PET-OMat-S (machine-learned potential) run on TaRuCoGa in F-43m, cubic, -2% biaxial strain parallel to (111) finished: E_strain = 13.35 meV per atom, mean in-plane stress σ_∥ (positive = tensile) = -7.706 GPa
PBEsol run on CuGaSiTe₄ in I-4, tetragonal finished: lowest q = 0 optical phonon frequency ν_opt (minus sign if imaginary) = 57.97 cm-1
LAK run on MgScRhPt in P-42m, tetragonal finished: D(E) averaged from about 0.4 eV below to about 0.4 eV above E_F = 0.334 states/eV per atom
MVS run on Ag2NiAu in P4/mmm, at 4.5 GPa finished: average Fermi velocity = 5.093 10⁵ m/s
PET-OMat-S (machine-learned potential) run on high-temperature cubic Ni₃Sn finished: mean atomic volume = 13.0 Å³/atom; vs expt.: volume 13.37 Å³/atom (diffraction)
PET-OMAD-S (machine-learned potential) run on Rb₂ZrClBr₅ in I4mm, tetragonal (remark: without LO-TO splitting) finished: maximum zone-center phonon frequency (no LO-TO splitting) = 300 cm-1
PBEsol run on MnFe2Pd2Ni7 in Pmm2 finished: lattice constant a = 3.582 Å, b-axis length = 3.596 Å, lattice constant c = 10.71 Å, density = 9.519 g/cm³, average distance from each atom to its closest neighbor = 2.491 Å, minimum distance from Pd to its nearest neighbors = 2.538 Å
PBEsol run on AlB2-type chromium diboride, +2% biaxial strain parallel to (0001) finished: mean atomic volume = 7.4 Å³/atom; vs expt.: unstrained CrB2 (P6/mmm): volume 7.82 Å³/atom (diffraction)
PET-OMat-S (machine-learned potential) run on ZrTiV₃Fe in R3m, rhombohedral finished: ΔH_f = -0.13 eV per atom
LDA run on Pt₇Al in Fm-3m, cubic, pressurized to 6 GPa (remark: doubtful) finished: D(E) averaged from about 0.2 eV below to about 0.2 eV above E_F = 1.012 states/eV per atom
optB88-vdW run on chalcopyrite zinc tin nitride in I-42d, tetragonal finished: mean atomic volume = 13.9 Å³/atom
HSE06 run on NaHg₂GaS₄ in I-42m, tetragonal finished: calculated minimum direct band gap = 1.755 eV